Simulation summary

Compound & Space group & Method & Remark & Result & lab value \\
\hline
silver cadmium vanadium oxide (AgCdVO$_{4}$) & Cmcm, #63 & DFT (r2SCAN) & - & volume 13.5 Å³/atom & AgCdVO4 (Pnma): volume 13.29 Å³/atom (diffraction) \\
Ta-Mo-Os-Ga compound TaMoOs$_{4}$Ga$_{2}$ & P4/mmm, #123 & DFT (PBE) & - & magnetic moment 0.00 μB/atom & - \\
InAlP2 & I-42d & r²SCANh & - & computed band gap 2.45 eV & In0.5Al0.5P (zincblende random alloy, F-43m): smallest direct gap 2.6 eV (film, low-temperature optical absorption) \\
manganese iron sulfide (MnFe$_{2}$S$_{4}$) & I$\bar{4}$2m, #121 & r²SCAN+rVV10 & - & magnetic moment 0.00 μB/atom & - \\
thallium lead fluoride (TlPbF$_{3}$) & R3c, #161 & PBE0 & - & computed band gap 5.39 eV & - \\
vanadium tungsten carbide (VWC$_{2}$) & R3m, #160 & DFT (r2SCAN) & - & density 11.10 g/cm³; energy above competing phases 51 meV/atom; cohesive energy 7.31 eV/atom & - \\
manganese iron titanium sulfide (MnFe$_{2}$TiS$_{4}$) & P$\bar{4}$2m, #111 & DFT (r2SCAN) & - & formation energy -0.88 eV/atom & - \\
iron palladium fluoride (FePdF$_{6}$) & P4/mmm, #123 & r²SCAN+U & - & volume 15.1 Å³/atom & - \\
lithium cobalt oxide (Li$_{7}$Co$_{3}$O$_{10}$) & P$\bar{1}$, #2 & r²SCAN+U & - & density 4.02 g/cm³; energy above competing phases 30 meV/atom & - \\
yttrium nickel phosphide (YNi$_{3}$P$_{2}$) & P6/mmm, #191 & DFT (r2SCAN) & - & volume 13.5 Å³/atom & - \\
EuNi5P3 & Cmcm & DFT (PBE) & - & shear modulus 69.4 GPa; Young's modulus 180 GPa & - \\
Fe-Co-Rh-Zn compound FeCoRhZn & F$\bar{4}$3m, #216 & DFT (r2SCAN) & - & largest atomic moment 3.13 μB; magnetisation 1.13 T; size of the spin polarisation at Fermi level 62 %; lead of parallel spins over the best other order 130 meV per magnetic atom & - \\
Na3BS3 & P-62c & DFT (PBE) & - & magnetic moment 0.00 μB/atom & - \\
Rh2PtGa & I4/mcm & DFT (r2SCAN) & the crystal is unstable & energy to give off solid Ga 1.37 eV per atom & - \\
sodium copper fluoride (Na$_{2}$CuF$_{4}$) & I4/mmm, #139 & DFT (r2SCAN) & - & formation energy -2.25 eV/atom & - \\
KAg4F3 & P-3m1 & the learned potential PET-MAD, at its own relaxed structure and not DFT's & - & volume in a learned potential, at its own relaxed structure 18.42 Å³ per atom; formation energy in a learned potential, at its own relaxed structures -1.329 eV per atom; energy above rivals in a learned potential, at its own relaxed structures 48 meV per atom & - \\
RbAu$_{2}$Br$_{5}$Cl$_{2}$ & C2/c, #15 & r²SCAN+rVV10 & - & density 5.17 g/cm³; energy above competing phases 40 meV/atom; cohesive energy 2.49 eV/atom & - \\
Lu2SbS3Br3 & P21/m & hybrid DFT (HSE06) & - & computed least direct gap 2.71 eV & - \\
potassium lithium manganese fluoride (K$_{2}$LiMnF$_{6}$) & C2/m, #12 & r²SCAN+U & - & volume 13.2 Å³/atom & - \\
ordered K$_{0.5}$Li$_{0.5}$AlSe$_{2}$ & I$\bar{4}$, #82 & HSEsol & - & computed band gap 3.58 eV & - \\
Ba3Hf2SnO9 & Immm & DFT (r2SCAN) & - & formation energy -3.27 eV/atom & - \\
γ-iron orthosilicate & - & DFT (r2SCAN) & - & largest atomic moment 3.49 μB; magnetisation 1.36 T; size of the spin polarisation at Fermi level 100 %; lead of parallel spins over the best other order 47 meV per magnetic atom & Fe2SiO4 (fayalite, Pnma): ordered moment 4 μB (for Fe, 10 K, M2 site, neutron diffraction) \\
CsNaPt & Pnma & DFT (PBE) & - & volume 31.9 Å³/atom & - \\
Eu2RhPd & Amm2 & the free ion's multiplets & - & free f ion's effective moment at 300 K 3.1 μB & - \\